crystal	symmetry	case	experiment	theory	result
K2NiF4-type K2MnF4	-	+1% biaxial strain in the (001) plane	unstrained K2MnF4 (K2NiF4 type, I4/mmm): a = 4.174, c = 13.272 Å, density 3 g/cm³ (pycnometry)	GGA-PBEsol	lattice parameter a 4.199 Å; cell length c 13.02 Å; theoretical density 3.026 g cm⁻³; ⟨d_NN⟩ 2.219 Å; shortest bond length from K to its first coordination sphere 2.562 Å; longest K–neighbour distance in the first coordination sphere 2.976 Å
LiPt4Au2Cd	Pmmm	-	-	DFT-LDA	lattice parameter a 2.774 Å; lattice parameter b 5.510 Å; cell length c 8.027 Å; theoretical density 17.51 g cm⁻³; ⟨d_NN⟩ 2.723 Å; shortest bond length from Pt to its first coordination sphere 2.692 Å
ordered CdS0.6Se0.2Te0.2	R3m	-	-	GGA-PBEsol	lattice parameter a 4.247 Å; cell length c 52.25 Å; theoretical density 5.278 g cm⁻³; ⟨d_NN⟩ 2.571 Å
TaMo3As4	P-6m2	+2% uniaxial strain along [0001]	-	GGA-PBE	lattice parameter a 6.697 Å; cell length c 3.450 Å; theoretical density 9.521 g cm⁻³; ⟨d_NN⟩ 2.586 Å; shortest bond length from Ta to its first coordination sphere 2.613 Å; longest Ta–neighbour distance in the first coordination sphere 2.613 Å
In2TeP	Imma	at 6 GPa	-	r2SCAN+D3(BJ)	lattice parameter a 6.809 Å; lattice parameter b 6.971 Å; cell length c 7.898 Å; theoretical density 6.878 g cm⁻³; ⟨d_NN⟩ 2.720 Å; shortest bond length from P to its first coordination sphere 2.660 Å
ordered In0.75Al0.25As	Cm	-1% uniaxial strain along [100]	-	GGA-PBE	lattice parameter a 14.07 Å; lattice parameter b 4.291 Å; cell length c 7.439 Å; theoretical density 5.037 g cm⁻³; ⟨d_NN⟩ 2.569 Å; shortest bond length from In to its first coordination sphere 2.637 Å
marcasite-type RuSb2	Pnnm	+1.5% biaxial strain in the (100) plane	RuSb2 (Pnnm): a = 5.951, b = 6.674, c = 3.179 Å (X-ray diffraction, on the paper's own axes); unstrained RuSb2 (loellingite, Pnnm): density 9.063 g/cm³ (298 K)	GGA-PBEsol	lattice parameter a 5.893 Å; lattice parameter b 6.760 Å; cell length c 3.223 Å; theoretical density 8.912 g cm⁻³; ⟨d_NN⟩ 2.637 Å; shortest bond length from Ru to its first coordination sphere 2.637 Å
ordered Ga1.5Al1.5N2Sb	P3m1	at 2 GPa	-	rev-vdW-DF2	lattice parameter a 3.123 Å; cell length c 21.67 Å; theoretical density 5.351 g cm⁻³; ⟨d_NN⟩ 2.146 Å; shortest bond length from Sb to its first coordination sphere 2.747 Å; longest Sb–neighbour distance in the first coordination sphere 3.320 Å
LiBF4	P-43m	-	LiBF4 (orthorhombic): density 1.967 g/cm³	GGA-PBEsol	lattice parameter a 3.898 Å; theoretical density 2.628 g cm⁻³; ⟨d_NN⟩ 1.504 Å
ordered ZrSe1.5Te0.5	Cm	+1% biaxial strain in the (100) plane	-	r2SCAN+D3(BJ)	lattice parameter a 14.36 Å; lattice parameter b 3.872 Å; cell length c 6.709 Å; theoretical density 5.504 g cm⁻³; ⟨d_NN⟩ 2.726 Å; shortest bond length from Zr to its first coordination sphere 2.678 Å
ScNbNi2	Pm	-1.5% uniaxial strain along [001]	-	GGA-PBE	lattice parameter a 3.062 Å; lattice parameter b 4.152 Å; cell length c 5.009 Å; theoretical density 6.907 g cm⁻³; ⟨d_NN⟩ 2.598 Å; shortest bond length from Ni to its first coordination sphere 2.590 Å
Ga3As2Sb	I-4m2	-	-	GGA-PBEsol	lattice parameter a 4.119 Å; cell length c 17.39 Å; theoretical density 5.414 g cm⁻³; ⟨d_NN⟩ 2.499 Å
C49 ZrSi2	-	-	a = 3.706, b = 14.735, c = 3.672 Å (diffraction, on the paper's own axes), density 4.9 g/cm³ (theoretical density)	r²SCAN	lattice parameter a 3.688 Å; lattice parameter b 14.86 Å; cell length c 3.666 Å; theoretical density 4.870 g cm⁻³; ⟨d_NN⟩ 2.571 Å
NaInS2	R-3m	+3% biaxial strain in the (0001) plane	unstrained NaInS2 (R-3m): a = 3.803, c = 19.89 Å (powder, X-ray diffraction)	GGA-PBEsol	lattice parameter a 3.914 Å; cell length c 19.48 Å; theoretical density 3.893 g cm⁻³; ⟨d_NN⟩ 2.727 Å; shortest bond length from In to its first coordination sphere 2.667 Å; longest In–neighbour distance in the first coordination sphere 2.667 Å
Eu2Mn12Co5	R-3m	-	-	PBE+U	lattice parameter a 8.708 Å; cell length c 11.92 Å
NbZr3O8	P-4m2	-	-	GGA-PBEsol	lattice parameter a 3.573 Å; cell length c 10.23 Å; theoretical density 6.286 g cm⁻³; ⟨d_NN⟩ 2.067 Å; shortest bond length from O to its first coordination sphere 2.044 Å; longest O–neighbour distance in the first coordination sphere 2.593 Å